Compound; Space group; System; Method; Remark; Result; observed
Hf2N3Ti; P-3m1; -; PET-OMAD-S (machine-learned potential); -; enthalpy of formation -1.93 eV atom⁻¹; -
CNNaO; R3m; -; PBEsol; -; enthalpy of formation -0.97 eV atom⁻¹; formation enthalpy -405 kJ/mol (298.15 K, critically evaluated thermochemical data)
TiWRuNi; F-43m; -; rSCAN; -; enthalpy of formation -0.08 eV atom⁻¹; -
bromargyrite (AgBr); -; under 6 GPa pressure; PET-OMAD-S (machine-learned potential); without LO-TO splitting; maximum zone-center phonon frequency (no LO-TO splitting) 121 cm-1; AgBr (Fm-3m) at ambient pressure: highest zone-centre phonon 79 cm⁻¹ (290 K, far-infrared reflection)
HfNNb; P4/nmm; -; PBEsol; -; B_0 224 GPa; -
C4Ta3Ti; Pm-3m; -; PBEsol; -; "polycrystalline longitudinal sound velocity 7.188 km/s; isotropic aggregate V_S 4.333 km/s; elastic Debye temperature θ_D 646.6 K"; -
layered LiRhO2; R-3m; -; PET-OMat-S (machine-learned potential); without LO-TO splitting; maximum zone-center phonon frequency (no LO-TO splitting) 494 cm-1; -
AgTi; P4/nmm; -; rev-vdW-DF2; -; average volume per atom 17.0 Å3/atom; AgTi (P4/mmm): volume 17.17 Å³/atom (diffraction)
rock-salt NZr; Fm-3m; under 7.5 GPa pressure; optB88-vdW; -; "near-Fermi-level density of states (DOS, window half-width ≈ 0.2 eV) 0.331 states/eV per atom; Fermi velocity averaged over the Fermi surface 10.23 10⁵ m/s; ħω_p (directional average) 8.843 eV; orientationally averaged ρλ figure of merit 6.592 10⁻¹⁶ Ω m²"; NZr (Fm-3m): plasma energy 7.35 eV (film, 295 K, Drude-Lorentz fit to published optical spectra)
3C-SiC; F-43m; +2% uniaxial strain along [110]; PBE+D3(BJ); doubtful: the result may have an error that comes from the set-up or the analysis; electron band mass 0.29 m_e; unstrained SiC (3C, F-43m): electron mass 0.32 m_e (conductivity)
full-Heusler GeLiPd2; -; -1% uniaxial strain parallel to [001]; PBEsol; -; "near-Fermi-level density of states (DOS, window half-width ≈ 0.2 eV) 0.447 states/eV per atom; Fermi velocity averaged over the Fermi surface 7.106 10⁵ m/s; ħω_p (directional average) 7.015 eV; intraband plasma frequency ω_p (E ∥ ab) 7.123 eV; Drude plasma energy ħω_p along the c axis 6.795 eV; orientationally averaged ρλ figure of merit 7.813 10⁻¹⁶ Ω m²"; -
rock-salt CHf; Fm-3m; -; LDA+SOC; -; near-Fermi-level density of states (DOS, window half-width ≈ 0.2 eV) 0.135 states/eV per atom; -
AgMo; Pmma; -; PBEsol; without LO-TO splitting; maximum zone-center phonon frequency (no LO-TO splitting) 207 cm-1; -
C; Fd-3m; +1.6% (001) biaxial strain; LCBOP (force field); -; average volume per atom 5.8 Å3/atom; unstrained C (Fd-3m): volume 5.67 Å³/atom (313 K, diffraction)
AlB2-type ZrB2; P6/mmm; -0.8% biaxial strain in the (11-20) plane; PBE; -; average volume per atom 10.1 Å3/atom; unstrained ZrB2 (P6/mmm): volume 10.18 Å³/atom (diffraction)
3C-GaP; -; under 1.5 GPa pressure; RPBE; -; average volume per atom 21.4 Å3/atom; GaP (F-43m) at ambient pressure: volume 20.24 Å³/atom (diffraction)
AlSb; F-43m; -1.5% uniaxial strain parallel to [001]; PBEsol+SOC; -; "E_strain 1.102 meV atom⁻¹; uniaxial stress (tension positive) -0.770 GPa"; -
Ba2BrN; C2/m; -; PET-OMAD-S (machine-learned potential); -; "Voigt–Reuss–Hill shear modulus 17.15 GPa; E_Hill 44.67 GPa; highest Γ-point phonon frequency of the simulation cell 332.2 cm-1; Poisson's ratio (Voigt–Reuss–Hill average) 0.302; polycrystalline longitudinal sound velocity 3.356 km/s; isotropic aggregate V_S 1.786 km/s"; -
hexagonal close-packed Os; -; -; PBE; -; "near-Fermi-level density of states (DOS, window half-width ≈ 0.2 eV) 0.617 states/eV per atom; Fermi velocity averaged over the Fermi surface 7.714 10⁵ m/s; Voigt–Reuss–Hill shear modulus 259.8 GPa; E_Hill 642.8 GPa; stiffness matrix element C11 740.0 GPa; stiffness matrix element C12 231.4 GPa"; shear modulus 275.2 GPa (single crystal, Hill average of measured single-crystal constants), Young's modulus 675.2 GPa (single crystal, Hill average of measured single-crystal constants), C11 749.5 GPa (single crystal, 300 K), C12 229.9 GPa (single crystal, 300 K)
chalcopyrite AgGaTe2; -; -; PBE+D3; -; average volume per atom 31.1 Å3/atom; volume 29.51 Å³/atom (diffraction)
F3Mg3N; Pm-3m; -1.2% (111) biaxial strain; PBE; -; average volume per atom 11.0 Å3/atom; unstrained F3Mg3N (Pm-3m): volume 10.71 Å³/atom (diffraction)
Cu3Pt; Pmmm; -; PBEsol; -; enthalpy of formation -0.09 eV atom⁻¹; Cu3Pt (Pm-3m): formation enthalpy -43.19 kJ/mol (powder, direct synthesis calorimetry)
hcp Cd; -; applied [0001]–[11-20] shear of +3%; PBEsol; -; "avg. NN distance r_NN 2.967 Å; min. Cd–1NN distance 2.967 Å; distance from cadmium to the furthest atom in its first coordination sphere 3.273 Å"; -
rock-salt SY; -; -; PBE; -; "near-Fermi-level density of states (DOS, window half-width ≈ 0.2 eV) 0.460 states/eV per atom; Fermi velocity averaged over the Fermi surface 8.634 10⁵ m/s; Voigt–Reuss–Hill shear modulus 44.68 GPa; E_Hill 115.8 GPa; stiffness matrix element C11 231.9 GPa; stiffness matrix element C12 26.29 GPa"; shear modulus 48.88 GPa (single crystal, isotropic average of ultrasonic single-crystal elastic constants), Young's modulus 125.5 GPa (single crystal, isotropic average of ultrasonic single-crystal elastic constants), C11 250 GPa, C12 20 GPa
HNPb2; R-3m; -; PET-OMAD-S (machine-learned potential); -; "Voigt–Reuss–Hill shear modulus 45.00 GPa; E_Hill 105.2 GPa; stiffness matrix element C11 104.7 GPa; stiffness matrix element C12 24.95 GPa; stiffness matrix element C13 23.63 GPa; stiffness matrix element C33 123.3 GPa"; -
rock-salt CaO; Fm-3m; -; PBEsol; without LO-TO splitting; maximum zone-center phonon frequency (no LO-TO splitting) 274 cm-1; highest zone-centre phonon 295 cm⁻¹ (infrared dielectric response)
SrPd2Ge2; I4/mmm; -; PBEsol; -; average volume per atom 19.5 Å3/atom; -
TaN; P-62m; -; PBEsol; -; "near-Fermi-level density of states (DOS, window half-width ≈ 0.2 eV) 0.095 states/eV per atom; ħω_p (directional average) 3.285 eV; intraband plasma frequency ω_p (E ∥ ab) 3.296 eV; Drude plasma energy ħω_p along the c axis 3.263 eV; orientationally averaged ρλ figure of merit 33.93 10⁻¹⁶ Ω m²; resistivity–mean free path product in the basal plane 32.72 10⁻¹⁶ Ω m²"; -
SnSi5; I-4m2; -1.5% biaxial strain in the (001) plane; PBEsol; -; "E_strain 4.690 meV atom⁻¹; half-trace of the in-plane stress tensor (compression negative) -2.256 GPa"; -
MoTaTi; P3m1; -; r2SCAN; -; wavenumber of the lowest-lying optical phonon at the Brillouin zone centre (negative if imaginary) 162.2 cm-1; -
Na; P63/mmc; -; r2SCAN; -; bulk resistivity at room temperature 2.9 μΩ-cm; Na (Im-3m): resistivity 4.2 μΩ cm (273 K, printed as conductivity)
rhombohedral perovskite KNbO3; -; -; PBEsol; -; average volume per atom 12.8 Å3/atom; KNbO3 (P4mm): volume 12.98 Å³/atom (diffraction)